{"compound": "MgZrN2", "space_group": "I41/amd", "method": "SG4", "lowest zone-centre optic mode frequency (negative when imaginary) [1/cm]": 178.6}
{"compound": "SnGe2O6", "space_group": "Ima2", "method": "r2SCAN meta-GGA", "conduction-band effective mass [mₑ]": 0.34}
{"compound": "MgCuP", "space_group": "F-43m", "method": "DFT-LDA", "cell volume per atom [Å³/atom]": 16}
{"compound": "TiAgAl2", "space_group": "P-6m2", "method": "PET-OMAD-S (machine-learned potential)", "Hill shear modulus [GPa]": 65.49, "E_VRH [GPa]": 158.5, "second-order elastic constant C11 [GPa]": 150.2, "second-order elastic constant C12 [GPa]": 37.02, "second-order elastic constant C13 [GPa]": 66.62, "second-order elastic constant C33 [GPa]": 199.6}
{"compound": "Pt4GeSi", "space_group": "P4/mmm", "method": "r2SCAN-L", "density of states within about 0.2 eV of the Fermi energy [states/eV per atom]": 0.273}
{"compound": "LaBiRuAlO6", "space_group": "R3", "method": "DFT (PBEsol)", "density of states within about 0.2 eV of the Fermi energy [states/eV per atom]": 0.445, "near-E_F spin polarization [%]": -84.29, "largest local magnetic moment (spin contribution) [Bohr magnetons]": 0.609}
{"compound": "Mn3FeAg2Al6", "space_group": "I4mm", "method": "r2SCAN meta-GGA", "remark": "doubtful: the cell isn't fully relaxed", "net spin moment [μB per atom]": 0.9}
{"compound": "SnGeSeTe", "space_group": "R3m", "system": "+3% biaxial strain in the (0001) plane", "method": "HISS", "calculated energy band gap [eV]": 0.8}
{"compound": "orthorhombic GeS", "space_group": "Pnma", "method": "rVV10", "lowest zone-centre optic mode frequency (negative when imaginary) [1/cm]": 41.11}
{"compound": "CaNiSn3", "space_group": "I4mm", "method": "DFT-LDA", "density of states within about 0.2 eV of the Fermi energy [states/eV per atom]": 0.316}
{"compound": "K2VMnF6", "space_group": "Fm-3m", "method": "SevenNet-0 (machine-learned potential)", "remark": "without LO-TO splitting", "maximum zone-center phonon frequency (no LO-TO splitting) [1/cm]": 435}
{"compound": "WMoTeSe3", "space_group": "Pm", "method": "r2SCAN+rVV10", "calculated energy band gap [eV]": 1.0}
{"compound": "CdZn4S5", "space_group": "R3m", "method": "PBEsol+D3", "calculated direct gap E_g,dir [eV]": 1.804, "lab value": "CdZn4S5 (alloy, F-43m): band gap = 3.25 eV (film, 190 nm, optical absorption)"}
{"compound": "ScRhPd2", "space_group": "P4/mmm", "method": "DFT-LDA", "calculated energy band gap [eV]": 0.0}
{"compound": "La4SnSe3", "space_group": "I4/mmm", "system": "+0.8% uniaxial strain along [100]", "method": "r2SCAN meta-GGA", "lowest zone-centre optic mode frequency (negative when imaginary) [1/cm]": 67.35}
{"compound": "Fe5Ga", "space_group": "C2/m", "system": "+2.4% uniaxial strain along [010]", "method": "DFT (PBEsol)", "lowest zone-centre optic mode frequency (negative when imaginary) [1/cm]": 124.4}
{"compound": "Au2HgSiSe4", "space_group": "I-42m", "method": "DFT (PBEsol)", "cell volume per atom [Å³/atom]": 25}
{"compound": "BaSnWO6", "space_group": "P312", "method": "HSE06 hybrid DFT", "cell volume per atom [Å³/atom]": 16}
{"compound": "CdI2-type SiS2", "system": "+1.5% biaxial strain in the (0001) plane", "method": "HSE06+D3", "lowest zone-centre optic mode frequency (negative when imaginary) [1/cm]": 240.0}
{"compound": "GeSiC2", "space_group": "R3m", "method": "HSE06 hybrid DFT", "calculated energy band gap [eV]": 1.1}
{"compound": "Mo2Ru3Ni", "space_group": "P-6m2", "system": "+4.5% shear strain between [11-20] and [1-100]", "method": "HSE06 hybrid DFT", "calculated energy band gap [eV]": 0.0}
{"compound": "SnGeSi4", "space_group": "Imm2", "system": "at 2 GPa", "method": "r2SCAN meta-GGA", "maximum distance from Si to its first-shell neighbors [Å]": 2.536, "volume strain ε_V [%]": -2.333}
{"compound": "AgYScAl", "space_group": "F-43m", "method": "HSE06 hybrid DFT", "density of states within about 0.2 eV of the Fermi energy [states/eV per atom]": 0.486, "Fermi velocity averaged over the Fermi surface [10⁵ m/s]": 4.305, "Hill shear modulus [GPa]": 37.91, "E_VRH [GPa]": 97.17, "second-order elastic constant C11 [GPa]": 105.5, "second-order elastic constant C12 [GPa]": 58.43}
{"compound": "α-B", "system": "-2.4% biaxial strain in the (0001) plane", "method": "DFT (PBEsol)", "strain energy [meV per atom]": 15.83, "mean in-plane normal stress in the tension-positive convention [GPa]": -15.56}